GFN1-xTB (tight binding) predicts that SiGe [Pmma] (-3% biaxial strain in the (010) plane, other dimensions held) (remark: without LO-TO splitting) has a highest zone-center phonon of 492 cm⁻¹. In the lab, Si0.5Ge0.5 (diamond-type random alloy, Fd-3m) shows a highest zone-centre phonon of 490 cm⁻¹ (film, 300 K, Raman scattering).
PET-OMAD-S (machine-learned potential) gives Nb2AsP [Cm] (+0.8% uniaxial strain along [100]) an energy relative to the unstrained cell of 0.551 meV/atom and a uniaxial stress, positive in tension of 1.294 GPa.